{"formula": "GePdTi (10-10) surface", "sg": "P-62m, hexagonal", "case": "9.6 Å thin film", "xc": "DFT (PBE)", "avg. NN distance rNN [Å]": 2.568, "geometric slab thickness excluding atomic radii [Å]": 8.283, "smallest interatomic separation [Å]": 2.452}
{"formula": "TiP-type HfP", "sg": "P63/mmc", "case": "(11-20) surface, 5.4 Å film", "xc": "r2SCAN meta-GGA", "avg. NN distance rNN [Å]": 2.486, "geometric slab thickness excluding atomic radii [Å]": 3.995, "smallest interatomic separation [Å]": 2.433}
{"formula": "CoFe4", "sg": "I4/mmm, tetragonal", "xc": "DFT (PBEsol)", "a [Å]": 2.801, "c-axis lattice parameter [Å]": 14.09, "density ρ [g/cc]": 8.479, "avg. NN distance rNN [Å]": 2.424, "smallest interatomic separation [Å]": 2.423}
{"formula": "Sn2Si2Ge3C", "sg": "Cm", "case": "(010) surface, 3.9 Å film", "xc": "DFT (PBE)", "surface formation energy [J m⁻²]": 0.40}
{"formula": "PdSn4", "sg": "Ccce", "experiment": "a = 6.441 Å (298 K, Bond X-ray diffractometry, on the paper's own axes)", "xc": "DFT (PBE)", "a [Å]": 6.544, "unit cell dimension b [Å]": 11.68, "c-axis lattice parameter [Å]": 6.536, "density ρ [g/cc]": 7.730, "avg. NN distance rNN [Å]": 2.828, "smallest interatomic separation [Å]": 2.828}
{"formula": "fluorite-type H2Lu", "sg": "Fm-3m, cubic", "case": "Y dopant on a Lu site, site fraction 1/8", "xc": "DFT-LDA", "N(E) within ~0.4 eV of EF [states/eV per atom]": 0.204}
{"formula": "MnP-type GePt (001) surface", "case": "6.1 Å thin film", "xc": "DFT (PBE)", "N(E) within ~0.2 eV of EF [states/eV per atom]": 0.448}
{"formula": "HfTi3Si8", "sg": "C222", "xc": "DFT (PBEsol)", "a [Å]": 8.289, "unit cell dimension b [Å]": 8.617, "c-axis lattice parameter [Å]": 4.829}
{"formula": "Si6TaW2 (001) surface", "sg": "Fmmm, orthorhombic", "case": "6.9 Å thin film", "xc": "DFT-LDA", "work function [eV]": 4.63}
{"formula": "c-BN (110) surface", "case": "16.6 Å thin film", "experiment": "bulk BN (cubic, F-43m): band gap 6.0 eV", "xc": "PBE0@PBE", "calculated bandgap [eV]": 4.70}
{"formula": "LaRu2Si2", "sg": "I4/mmm, tetragonal", "case": "neutral vacancy on the Ru sublattice, 25-atom cell, chemical potentials of the pure elements", "xc": "rSCAN", "remark": "doubtful: it includes the strain energy of another functional's geometry", "E_f [eV]": 2.68}
{"formula": "Zr2Hf4C5N", "sg": "C2", "xc": "DFT (PBE)", "V/N [Å3/atom]": 12.6}